Computed values

| Crystal | Symmetry | System | Method | Mean atomic volume [Å3/atom] | observed |
|---|---|---|---|---|---|
| antifluorite Na2Te | - | - | MS2 | 32 | volume = 32.42 Å³/atom (diffraction) |
| V2O5 | C2/m | - | r2SCAN+D3(BJ)-ATM | 12 | volume = 12.42 Å³/atom (diffraction) |
| PdAg2Sn | Fm-3m | - | DFT-PBE | 18 | - |
| Ba2HfZrO6 | P4/mmm | - | DFT-PBEsol | 15 | - |
| GaN | - | at 10 GPa | DFT (LDA) | 11 | GaN (P63mc) at ambient pressure: volume = 11.52 Å³/atom (diffraction) |
| WReO6 | P4/mmm | - | DFT-PBE | 14 | - |
| Mn2STe | P2_1/m | -0.8% uniaxial strain along [001] | DFT-PBE | 20 | - |
| CuBiSCl2 | Cmcm | - | DFT-PBE | 23 | volume = 21.81 Å³/atom (diffraction) |